Calculated properties

| formula | space group | case | theory | remark | result | experimental value |
|---|---|---|---|---|---|---|
| (11$\bar{2}$0) rhombohedral Fe$_{3}$CoNi$_{3}$ surface | #160 | 3.7-Å-thick slab | GGA-PBEsol | - | net spin moment 1.78 μ_B/atom | - |
| trigonal YbAl$_{2}$Si$_{2}$ | #164 | - | PET-OMat-S (machine-learned potential) | doubtful: it relaxed to a cell whose proportions differ from the given one's by over 8% | cell volume per atom 19.6 Å³ per atom | - |
| PdNi | - | (001) film, about 9 Å thick ({311} on the underlying cubic axes), with Pt for the outermost Pd | r²SCAN | - | DOS near E$_{F}$ (about ±0.2 eV) 0.819 states/eV per atom; electron spin polarization in an energy window around E$_{F}$ -64.03 %; maximum local spin moment 0.995 Bohr magnetons | - |
| MgLa3AlS7 | P63 | As substituting for S (site 3 of 3), 1 in 14 | HSE | - | calculated widest DOS gap near the Fermi level E$_{F}$ 1.257 eV; calculated gap between the highest occupied and lowest unoccupied levels 1.216 eV; net magnetic moment of the simulation cell (spin only) 1 Bohr magnetons; maximum local spin moment 0.390 Bohr magnetons | - |
| rhombohedral In$_{6}$AlP$_{2}$As$_{5}$ | #160 | - | r²SCAN | - | formation energy -0.41 eV/atom | - |
| La2Pd3PtAgGa3 | Cm | - | GGA-PBEsol | doubtful: the k-mesh, or the interpolation on it, may be too coarse | lattice parameter a 8.179 Å; lattice constant b 8.262 Å; c-axis length 12.11 Å | - |
| monoclinic Zr$_{2}$Ti$_{3}$RuN$_{6}$ | #12 | - | mBEEF | - | DOS near E$_{F}$ (about ±0.4 eV) 0.502 states/eV per atom | - |
| monoclinic ordered ZnSnAs$_{0.5}$Sb$_{1.5}$ | #5 | Bi$_{\mathrm{Sb}}$ defect (site 1 of 2), site fraction 1/12 | LDA | doubtful: it includes the strain energy of another functional's geometry | ΔE$_{sub}$ 0.26 eV | - |
| cubic HfRh$_{3}$B | #221 | V$_{\mathrm{Hf}}^{0}$ defect, 35-atom host supercell | r²SCAN | - | mean outward relaxation of the nearest neighbours around the defect 0.094 Å; greatest distance moved by any host atom 0.109 Å | - |
| triclinic Li$_{2}$TlMnBr$_{6}$ | #2 | - | GGA-PBEsol | - | formation energy -1.15 eV/atom | - |
| trigonal CV$_{2}$ | #164 | Se$_{\mathrm{C}}$ defect, site fraction 1/9 | HSE12+SOC | - | DOS near E$_{F}$ (about ±0.4 eV) 0.344 states/eV per atom | - |
| (001) orthorhombic ordered Mg$_{0.5}$Zn$_{0.5}$S surface | #62 | 20.6-Å-thick slab | r2SCAN+D3(BJ)-ATM | - | E$_{vac}$ − E$_{VBM}$ 5.88 eV | - |
| orthorhombic Mg$_{3}$V$_{2}$O$_{8}$ (magnesium orthovanadate) | #64 | Ga$_{\mathrm{Mg}}$ defect (site 2 of 2), site fraction 1/6 | PBEsol+U | - | net magnetic moment of the simulation cell (spin only) 1 Bohr magnetons; maximum local spin moment 0.520 Bohr magnetons | - |
| TiRhPdCu | Pmmm | neutral Ti-on-Cu antisite, 32-atom cell, from the pure elements | GGA-PBEsol | - | E$_{form}$ 0.35 eV | - |
| cubic ordered Ba$_{0.5}$Sr$_{0.5}$Ta$_{0.5}$Nb$_{0.5}$O$_{3}$ | #216 | - | r2SCAN+rVV10 | doubtful: the cell and its end members may not have kept one structure | energy relative to the composition-weighted average of Ba$_{2}$TaNbO$_{6}$ and Sr$_{2}$TaNbO$_{6}$ in their Fm$\bar{3}$m forms 4.027 meV/atom | - |
| (10$\bar{1}$0) NiAs-type niobium monosulfide surface | #194 | 14.1-Å-thick slab | PET-OMat-S (machine-learned potential) | - | γ$_{surf}$ 0.79 J m⁻² | - |
| tetragonal CaMnFeSi$_{2}$ | #119 | Pt$_{\mathrm{Fe}}$ defect, site fraction 1/5 | r²SCAN | - | ΔE$_{sub}$ -1.81 eV | - |
| rhombohedral Hf$_{2}$Mn$_{3}$Fe | #166 | Mg$_{\mathrm{Mn}}$ defect, site fraction 1/12 | r²SCAN | doubtful | DOS near E$_{F}$ (about ±0.4 eV) 0.816 states/eV per atom; electron spin polarization in an energy window around E$_{F}$ -13.09 %; net magnetic moment of the simulation cell (spin only) 21.25 Bohr magnetons; maximum local spin moment 3.000 Bohr magnetons | - |
| monoclinic CoPt$_{7}$Ge$_{4}$ | #6 | - | r²SCAN | - | DOS near E$_{F}$ (about ±0.4 eV) 0.331 states/eV per atom | - |
| monoclinic Ga$_{6}$N$_{3}$P$_{2}$As | #6 | - | OFR2 | - | DOS near E$_{F}$ (about ±0.4 eV) 0.033 states/eV per atom | - |
| rhombohedral Nb$_{2}$AuC | #166 | V$_{\mathrm{Nb}}^{0}$ defect, 28-atom host supercell | r²SCAN | - | mean outward relaxation of the nearest neighbours around the defect 0.062 Å; greatest distance moved by any host atom 0.182 Å | - |
| orthorhombic ZrNiGe | #62 | - | r²SCAN | - | lattice parameter a 6.560 Å; lattice constant b 3.878 Å; c-axis length 7.330 Å; mass per unit volume 7.927 g/cm^3; mean NN distance 2.520 Å; minimum interatomic distance 2.405 Å | a = 6.553, b = 3.883, c = 7.36 Å (quoted from experiment, on the paper's own axes) |
| TiTaZnC | - | (11-20) film, about 9 Å thick (on the ordered crystal's own axes), with Hf for the outermost Ti | GGA-PBEsol | - | mean NN distance 2.182 Å; thickness between the outermost atoms 7.896 Å; substituent–host nearest-neighbor distance in the film 2.113 Å | - |
| Ge3N4 | I41/amd | Bi substituting for Ge (4-fold site), 1 in 12 | GGA-PBEsol | - | ΔE$_{sub}$ 3.71 eV | - |
| Fe4Pt3Pd | P-1 | - | r²SCAN | - | DOS near E$_{F}$ (about ±0.4 eV) 0.611 states/eV per atom; electron spin polarization in an energy window around E$_{F}$ -57.42 %; maximum local spin moment 3.323 Bohr magnetons | - |
| AgHg2AlTe4 | I-42m | - | r²SCAN | - | formation energy -0.31 eV/atom | - |
| orthorhombic MnB$_{4}$ (manganese tetraboride) | #58 | (010) face, 10.7-Å-thick slab | GGA-PBEsol | - | mean NN distance 1.750 Å; film thickness measured between the outermost atomic centers 10.02 Å; minimum interatomic distance 1.622 Å | - |
| V2MnCo9 | P4/mmm | Fe substituting for Co (site 1 of 4), 5.56% Fe | r²SCAN | doubtful | DOS near E$_{F}$ (about ±0.4 eV) 0.878 states/eV per atom; electron spin polarization in an energy window around E$_{F}$ -53.28 %; net magnetic moment of the simulation cell (spin only) 24.42 Bohr magnetons; maximum local spin moment 3.030 Bohr magnetons | - |
| CuAlS2 | P-4m2 | Te substituting for S, 1 in 32 | SCAN+rVV10 | doubtful: it includes the strain energy of another functional's geometry | ΔE$_{sub}$ 1.82 eV | - |
| cubic AuAl$_{7}$ | #225 | - | r²SCAN | - | lattice parameter a 7.984 Å | - |
| orthorhombic AgAlS$_{2}$ (silver aluminium sulfide) | #43 | - | rMS-RPBEl | - | calculated band gap E$_{g}$ 2.37 eV | AgAlS2 (chalcopyrite, I-42d): band gap = 3.13 eV |
| PtNb$_{2}$S$_{6}$ | - | V$_{\mathrm{S}}^{0}$ defect (site 1 of 3) in a sheet, 27-atom host supercell | HSE | - | DOS near E$_{F}$ (about ±0.4 eV) 0.168 states/eV per atom | - |